DFT results

r²SCAN+rVV10 predicts that Ba3Sn2P4 in P21/c has a formation energy from the elements of -0.96 eV per atom. r2SCAN predicts that the (210) facet of ordered In<sub>0.0625</sub>Ga<sub>1.9375</sub>O<sub>3</sub> in No. 1 has a surface energy σ of 1.37 J/m2. PBEsol gives a dilute Co impurity in ordered Zr<sub>0.5</sub>Ti<sub>0.5</sub>N in No. 166 a Co solution energy E<sub>sol</sub> of 1.22 eV, an enthalpy of solution of Co at saturation of 1.22 eV and a volume change per Co solute atom of -4.5 Å³. HSE06 predicts that Hf<sub>3</sub>SnO<sub>8</sub> (hafnium tin oxide) in No. 3 has a calculated bandgap of 5.58 eV. RPA, on RPBE's structures predicts that the (110) facet of TiTaN<sub>2</sub> (titanium tantalum nitride) in No. 123 has a RPA adsorption energy of CO of -0.85 eV. r²SCAN+rVV10 predicts that RhSiS<sub>3</sub> in No. 148 has an exfoliation energy (E<sub>exf</sub>) of 21.7 meV/Å^2 and an E<sub>exf</sub> (no vdW term) of 4.6 meV/Å^2. r²SCAN+rVV10 gives NaGaTe2 (sodium gallium telluride) in No. 140 a formation energy from the elements of -0.71 eV per atom. r2SCAN gives a neutral N vacancy in AlHf4N3 in P63/mmc a ΔM<sub>tot</sub> per vacancy of 0.00 μ_B. r2SCAN gives Li<sub>2</sub>CdO<sub>2</sub> (lithium cadmium oxide) in No. 164 a cell volume per atom of 10.1 Å3/atom. r2SCAN gives the neutral Mg vacancy (V<sub>Mg</sub>) in Mg<sub>3</sub>SeS<sub>2</sub> in No. 9 (Mg-rich chemical potentials) a formation energy of 6.00 eV. r2SCAN predicts that the (010) surface of columbite-type MgV2O6 in Pbcn has an energy of adsorption of H<sub>2</sub>O of -1.65 eV. r²SCAN+rVV10 predicts that the (011) surface of NdFeRu in Imma has a work function φ of 2.97 eV. HSE06 gives MgB<sub>4</sub> (magnesium boride) in No. 62 a calculated bandgap of 0.67 eV. r2SCAN predicts that the (010) surface of Fe2Co5Al in Pbam has a surface energy σ of 2.41 J/m2. r2SCAN gives a (1 0 0)-oriented surface of La3PtCl3 (lanthanum platinum chloride) in No. 214 a r2SCAN molecular adsorption energy of CH<sub>4</sub> of -0.21 eV. r²SCAN+U predicts that Cs<sub>3</sub>EuCu<sub>4</sub>S<sub>8</sub>O<sub>32</sub> in No. 1 has a magnetic moment per atom of 0.29 μ_B/atom. r2SCAN predicts that Y<sub>2</sub>Ni<sub>5</sub>B<sub>4</sub> (yttrium nickel boride) in No. 12 has a magnetic moment per atom of 0.00 μ_B/atom. r2SCAN predicts that the (10-14) surface of Fe2Co3Ga in P-3m1 has a work function φ of 4.75 eV. r2SCAN predicts that the (310) facet of Hf-Be-Ga compound Hf<sub>2</sub>Be<sub>2</sub>Ga in No. 127 has a work function φ of 4.24 eV. RPBE gives the (001) facet of La-Cu-Al compound La<sub>2</sub>Cu<sub>2</sub>Al in No. 71 an E<sub>ads</sub>(H) from RPBE of -0.539 eV. r²SCAN+U gives MnMgGeO<sub>4</sub> in No. 62 a mass density of 4.40 g/cc and an E<sub>hull</sub> (compound itself excluded from the hull) of 4 meV/atom. r2SCAN predicts that the (112) surface of BaNi2P4 in Immm (no spin) has a surface energy σ of 0.68 J/m2. PBEsol gives the (20-21) facet of Ti-Zn-Sn compound Ti<sub>6</sub>ZnSn in No. 187 a surface energy σ of 1.94 J/m2. r2SCAN predicts that SiPN<sub>3</sub> in No. 4 has a formation energy from the elements of -0.81 eV per atom. r²SCAN+rVV10 gives the (110) facet of Zn<sub>3</sub>Ta<sub>2</sub>O<sub>8</sub> (zinc tantalum oxide) in No. 15 an electron affinity (semilocal DFT) of 3.45 eV and a semi-local DFT ionization potential (IP) of 7.72 eV. BEEF-vdW, on RPBE's structures predicts that the (100) facet of PdAsSe in No. 198 (slab: large) has a BEEF-vdW adsorption energy of OOH of 3.447 eV. r2SCAN gives Zr<sub>31</sub>VN<sub>32</sub> (zirconium vanadium nitride) in No. 221 a formation energy from the elements of -1.91 eV per atom. r2SCAN gives interstitial C in SrMg8Ga4 in I4/mmm an E<sub>b</sub> of one added C atom of -1.45 eV, a relaxation volume Ω<sub>rel</sub> of an interstitial carbon atom of 5.2 Å³ and a change in total magnetization of the cell upon insertion of one C atom of 0.00 μ_B. r²SCAN+U+rVV10 gives 1T-GeI<sub>2</sub> a mass density of 5.09 g/cc and an E<sub>hull</sub> (compound itself excluded from the hull) of -42 meV/atom. PBEsol gives NbNiGe (niobium nickel germanide) in No. 62 a formation energy from the elements of -0.57 eV per atom. In experiments on BaS2 (C2/c), the volume is 29.04 Å³/atom (diffraction). r²SCAN+rVV10 predicts that BaS<sub>2</sub> (barium sulfide) in No. 140 has a cell volume per atom of 27.3 Å3/atom. r2SCAN gives LaMgSb<sub>2</sub> (lanthanum magnesium antimonide) in No. 129 a cell volume per atom of 28.3 Å3/atom.